First-principles data

[MACE-MPA-0 (machine-learned potential)] orthorhombic Hf2ZrVO8 (space group No. 65), -2.4% biaxial strain in the (001) plane: strain-induced change in total energy = 13.01 meV/atom, average in-plane stress (σ_xx + σ_yy)/2 (tensile > 0) = -7.189 GPa
[GGA-PBEsol] ZrSSe, sheet: lattice parameter along the a axis = 3.682 Å, b lattice parameter = 6.375 Å, average nearest-neighbour interatomic distance = 2.589 Å, geometric thickness (center to center of the outermost atoms) = 3.238 Å
[GGA-PBEsol] monoclinic KInP2S7 (space group No. 5): CBM effective mass = 1.32 m_e
[GGA-PBE] rhombohedral RhCo (space group No. 166): volume per atom = 12.9 Å³/atom
[r²SCAN] orthorhombic CdZnGe4O10 (space group No. 38), -1.6% biaxial strain in the (001) plane: CBM effective mass = 0.24 m_e
[PET-OMat-S (machine-learned potential)] rhombohedral Ta2Nb2WB5 (space group No. 166) (remark: without LO-TO splitting): highest Γ-point phonon frequency = 696 1/cm
[rSCAN] Ga2SeS, ultrathin sheet (remark: doubtful): electron affinity = 3.81 eV
[GLLB-SC] trigonal GaAlP2 (space group No. 156), +1% uniaxial strain along [0001]: hole eff. mass (directional harmonic avg.) = 0.358 m_e
[LDA] trigonal GaCI (space group No. 164): formation enthalpy = 0.20 eV per atom
[RPBE] cubic BST 50/50 (BaSrTi2O6) (space group No. 225): calculated lowest direct band-gap energy E_dir = 1.896 eV; vs measured: BaSrTi2O6 (alloy, Pm-3m): smallest direct gap 3.96 eV (film, optical transmittance)
[r²SCAN+rVV10] trigonal GaB2N2Sb (space group No. 156): DOS near E_F (about ±0.2 eV) = 0.153 states/eV per atom
[GW (G0W0 from PBE)] h-BN (space group P63/mmc), +3% biaxial strain in the (0001) plane: calculated energy gap = 4.78 eV; vs measured: unstrained BN (hexagonal, P63/mmc): band gap 6.4 eV (approximate)
[GW (G0W0 from PBE)] cubic silver tantalate, -2% biaxial strain in the (001) plane: calculated energy gap = 2.74 eV
[GGA-PBEsol] tetragonal HfZrGe2O8 (space group No. 82), -0.75% biaxial strain in the (001) plane (remark: doubtful): hole eff. mass (directional harmonic avg.) = 1.397 m_e
[HSE] In2SbCl, ultrathin sheet: calculated energy gap = 1.44 eV
[PBE+D3(BJ)+SOC] CuPt-type Ga2SbAs: calculated energy gap = 0.00 eV; vs measured: GaAs0.5Sb0.5 (alloy, F-43m): band gap 0.81 eV
[GGA-PBEsol] tetragonal LaRu2Ge2 (space group No. 139), -2% biaxial strain in the (110) plane: lowest Γ-point phonon frequency excluding acoustic modes (imaginary reported as negative) = 110.0 1/cm
[MACE-MPA-0 (machine-learned potential)] monoclinic Ge3SiO8 (space group No. 10): volume per atom = 9.3 Å³/atom
[PBE+D3(BJ)] hexagonal Al4AsPS3 (space group No. 187): DOS near E_F (about ±0.2 eV) = 0.167 states/eV per atom
[PW91] MgCd2ZnO4 (space group P3m1): calculated lowest direct band-gap energy E_dir = 0.188 eV
[SCAN] orthorhombic trinickel boride (Ni3B) (space group No. 62), at 6 GPa: DOS near E_F (about ±0.4 eV) = 0.816 states/eV per atom
[LDA] tetragonal Pt4AgCuIn2 (space group No. 123), -4.5% uniaxial strain along [110]: mean ε_trans = 1.505 %
[r²SCAN] orthorhombic WCrO4 (space group No. 65): net magnetic moment μ = 0.67 Bohr magnetons per atom
[PBE+D4] indium(II) sulfide (InS), ultrathin sheet: in-plane ⟨Y_2D⟩ = 54.84 N/m